When YAlInN3 in P3m1, #156 is calculated with r2SCAN+rVV10, the cell volume per atom is 11.8 Å³/atom. We ran GFN1-xTB (tight binding) on SiC in Cm and found that its cell volume per atom is 11.9 Å³/atom. As measured, SiC (R3m) has a volume of 10.35 Å³/atom (diffraction). When D03 triiron silicide is calculated with GGA-PBE, the cell volume per atom is 11.0 Å³/atom. When it is measured, the volume is 11.24 Å³/atom (diffraction). When GeSi3O8 in C2/m, #12 (+0.5% biaxial strain in the (001) plane) is calculated with PET-OMat-S (machine-learned potential), the cell volume per atom is 8.5 Å³/atom.